## HfOS (P2₁3, #198)
PBE results
calculated band gap Eg: 2.9 eV

## Mn6AuInC2 (P4/mmm)
PBE results
maximum local spin moment: 2.506 Bohr magnetons

## cubic spinel Zn₂SiO₄
r²SCAN results
V/N: 10 Å³/atom
experiment: Zn2SiO4 (R-3): volume = 12.52 Å³/atom (diffraction)

## Mg₂TiGeO₆ (R3, #146), uniaxial strain ∥ [0001]: -1%
LDA results
conduction-band effective mass: 1.40 mₑ

## MnFe₂Pt₂Ni₇ (Pmmm, #47), uniaxial strain ∥ [001]: -1%
PBE results
V/N: 12 Å³/atom

## ordered Mg₀.₆Cd₀.₄O (Immm, #71), lattice fixed to that of Mg₃Zn₂O₅
HSE06 results
calculated band gap Eg: 3.3 eV

## CdMnTe₂ (R3m, #160)
PBE results
remark: not the ground state
lowest optical phonon frequency at Γ (imaginary shown as negative): 33.59 cm^-1

## MgAlPO₅ (P2₁/c, #14)
PET-OMat-S (machine-learned potential) results
V/N: 13 Å³/atom

## wurtzite ZnSe, +0.75% biaxial strain parallel to (0001)
MS2 results
V/N: 23 Å³/atom
experiment: unstrained ZnSe (P63mc): volume = 22.39 Å³/atom (diffraction)

## ordered AlSe₀.₅S₀.₅ (P6̄m2, #187)
PBE+D3(BJ) results
ΔEf: -0.8 eV atom⁻¹

## TiPt₃Si₃Ge (Pm, #6), uniaxial strain ∥ [010]: +2%
MACE-MPA-0 (machine-learned potential) results
strain energy per atom: 1.332 meV/atom
uniaxial stress (tension positive): 1.391 GPa

## Li2PbNAs (P4/mmm)
MACE-MPA-0 (machine-learned potential) results
ΔEf: -0.1 eV atom⁻¹

## cubic Ag₂O (Pn3̄m, #224), -1.6% biaxial strain parallel to (001)
PBEsol results
strain energy per atom: 0.023 meV/atom
mean in-plane stress σ∥ (positive = tensile): -0.072 GPa

## Al₃As₂Sb (P3m1, #156), -3% biaxial strain parallel to (112̄0)
PBE+D3 results
calculated smallest valence-to-conduction band gap at the same k-point: 0.668 eV

## ZnSiN₂ (P3m1, #156), +2.4% biaxial strain parallel to (0001)
PBE0@PBE results
calculated band gap Eg: 2.7 eV

## CrTaO₄ (I4₁md, #109)
PBE+U results
maximum local spin moment: 2.940 Bohr magnetons

## Mn₃O₂F₄ (Pmn2₁, #31)
RPBE results
maximum local spin moment: 4.239 Bohr magnetons

## SnPtS2Se2 (P3m1)
r2SCAN+rVV10 results
calculated band gap Eg: 0.6 eV

## Ge2SbAuTe5 (P3m1), -1% biaxial strain in the (0001) plane
rev-vdW-DF2 results
near-Fermi-level density of states (DOS, window half-width ≈ 0.2 eV): 0.622 states/eV per atom
strain energy per atom: 1.312 meV/atom

## Li2TaVO6 (R3)
HSE06 results
calculated band gap Eg: 3.7 eV

## laurite (RuS₂)
GW (G₀W₀@PBE) results
calculated band gap Eg: 0.6 eV
experiment: band gap = 1.3 eV (indirect)

## Pb₄Sn₃Se₇ (R3̄m, #166), +1% biaxial strain parallel to (0001)
vdW-DF results
strain energy per atom: 1.616 meV/atom
mean in-plane stress σ∥ (positive = tensile): 0.687 GPa

## α-AlH₃, pressurized to 3 GPa
WC results
lowest optical phonon frequency at Γ (imaginary shown as negative): 275.2 cm^-1

## Ca3In2 (P4/mbm)
r²SCAN results
V/N: 32 Å³/atom